Calculated properties

When Ni_i migration in cuprite Cu2O (neutral) is calculated with r2SCAN meta-GGA (remark: At the highest saddle the closed shell isn't the lowest electronic state), the three-dimensional migration energy is 0.54 eV.
When the Mg2ScNbO6 (11-20) surface [R3] (terminated by O over 2 O and, on the other side, terminated by O over O and O) is calculated with r2SCAN meta-GGA, the mean specific surface energy is 1.56 J m⁻², the position of filled surface states above the valence band edge is 0.53 eV and the mean surface stress (fxx + fyy)/2 (tension positive) is 1.0 N/m.
When the AgGaTeSe (110) surface [I212121] (terminated by Se over AgGa, from the bulk band edges) is calculated with r2SCAN+rVV10, the IP is 5.5 eV.
When a zirconium–carbon defect pair (Zr_Al–C_Al) in corundum (Al2O3) is calculated with HSE06 hybrid DFT (remark: C_Al–Zr_Al(-2) has rearranged away from the named sites; the host may rearrange around C_Al–Zr_Al(-2); the host may rearrange around C_Al(-3)), the binding energy (energy cost of separating the pair) for (C_Al-Zr_Al)⁻² from C_Al⁻³ + Zr_Al⁺¹ is 2.66 eV.
We ran r2SCAN meta-GGA on the (100) surface of CdZnGe2P4 [I-4] (ending in 2 P over CdZnGe2) and found that its calculated surface band gap is 1.25 eV.
We ran r2SCAN with HSE06 band edges on a chromium substitutional on copper in Cu3PSe3S [Cm] (4b lattice site, (x, y, z) = (0.02, 0.26, 0.53), growth limit where this defect forms most easily) and found that its formation energy (EF = Eg/2) is 1.90 eV.
We ran r2SCAN meta-GGA on a neutral phosphorus vacancy defect in Fe5B2P [I4/mcm] (P-rich regime) and found that its formation enthalpy is 2.1 eV.
We ran r2SCAN meta-GGA on the (010) surface of NbO2 [P21/c] (ending in O over O and Nb) and found that its out-of-plane displacement of outer oxygen atoms (positive away from the slab centre) is -0.01 angstrom.
When a strontium vacancy defect in SrMg2As2 [P-3m1] is calculated with HSE06 hybrid DFT, the trap level Et − Ev (0/-1) is 0.05 eV, the trap depth Ec − Et (0/-1) is 1.90 eV, the trap level Et − Ev (-1/-2) is 0.20 eV and the trap depth Ec − Et (-1/-2) is 1.75 eV.
We ran r2SCAN with HSE06 band edges on hydrogen at an interstitial site in double perovskite Ba2YSbO6 and found that its trap level Et − Ev (+1/-1) is 4.03 eV and its trap depth Ec − Et (+1/-1) is 1.69 eV.
When the YCu2 (001) surface [Imma] (terminated by 2 Cu over Y) is calculated with r2SCAN meta-GGA, the azimuthally averaged tensile surface stress is 0.6 N/m.
When a neutral gallium vacancy defect in ordered CoGa0.5Al0.5 [P4/mmm] (Ga-rich regime) is calculated with r2SCAN meta-GGA (remark: ends as Co on Ga's site beside a vacancy of Co), the formation enthalpy is 1.9 eV.
When the cubic BaF2 (110) surface [Fm-3m] (terminated by BaF2 over BaF2, from the bulk band edges) is calculated with r2SCAN meta-GGA, the IP is 7.1 eV.
When a cadmium-on-rubidium antisite defect in RbCdCl3 [Pnma] (defect formation energy minimized over growth conditions) is calculated with r2SCAN+rVV10 with HSE06 band edges, the defect formation energy at the valence band maximum (q = +1) is -2.49 eV, the defect formation energy at the valence band maximum (q = 0) is 1.17 eV and the defect formation energy at the valence band maximum (q = -1) is 5.17 eV.
When a random alloy of Al3.733Y0.267C3 [R-3m] is calculated with r2SCAN meta-GGA (remark: The semilocal gap was 0.06 eV narrower at other k-points than at the end members' valleys, so the gap is too wide by about that), the ⟨dNN(Al–C)⟩ is 2.08 angstrom and the ⟨dNN(Y–C)⟩ is 2.30 angstrom.
When the (10-10) surface of YbPdSn [P-62m] (ending in half a plane of YbPdSn over Sn) is calculated with r2SCAN meta-GGA, the workfunction is 3.8 eV.
When interstitial calcium in dmitryivanovite (CaAl2O4) (defect formation energy minimized over growth conditions) is calculated with r2SCAN with HSE06 band edges (remark: further charges may be stable), the defect formation energy at the valence band maximum (q = +2) is -7.65 eV.
We ran HSE06 hybrid DFT on Cu(C4H4N2)(SCN) [P21] and found that its calculated band gap energy Eg of the free-standing monolayer is 1.89 eV.
When the Co5Si (102) surface [Pmmn] (terminated by Co5Si over Co5Si) is calculated with r2SCAN meta-GGA, the E_surf is 2.0 J m⁻².
As measured, SnSe (Fm-3m) has a volume of 27.27 Å³/atom (diffraction). When rock-salt SnSe is calculated with r2SCAN+rVV10, the mean atomic volume is 27 Å³ per atom.
When the Ti5Ga2C3 (0001) surface [R-3m] (terminated by Ti over C) is calculated with r2SCAN meta-GGA, the workfunction is 4.7 eV.
We ran HSE06 hybrid DFT on the (010) surface of C6H8Cl2O4Pb2 [P21/c] (ending in Cl over Pb, from the bulk band edges) and found that its IP is 7.9 eV.
When N on S's site next to W on Mo's site in 2H-MoS2 [P63/mmc] is calculated with HSE06 hybrid DFT, the binding energy (energy cost of separating the pair) for p-type limit, EF = Ev is 0.07 eV, the binding energy (energy cost of separating the pair) for EF = Ev + Eg/2 is 0.07 eV, the binding energy (energy cost of separating the pair) for n-type limit, EF = Ec is 0.07 eV and the binding energy (energy cost of separating the pair) for neutral defects is 0.07 eV.
When Li vacancy in Li2O [Pnma] (site 4c at 0.01 0.25 0.16) is calculated with r2SCAN with HSE06 band edges (remark: further charges may be stable), the E_ZPL (electron capture, initial charge 0) is 6.16 eV, the E_rel (e⁻ capture at q = 0) is 1.48 eV, the ⟨ħω⟩ (e⁻ capture, initial q = 0) is 70 meV, the lower limit of the Huang-Rhys parameter for electron capture at q = 0 is 21.2, the classical energy barrier to non-radiative electron capture by the defect in charge state 0 is 3.69 eV and the free-to-bound emission peak (radiative electron capture, initial q = 0) is 4.68 eV.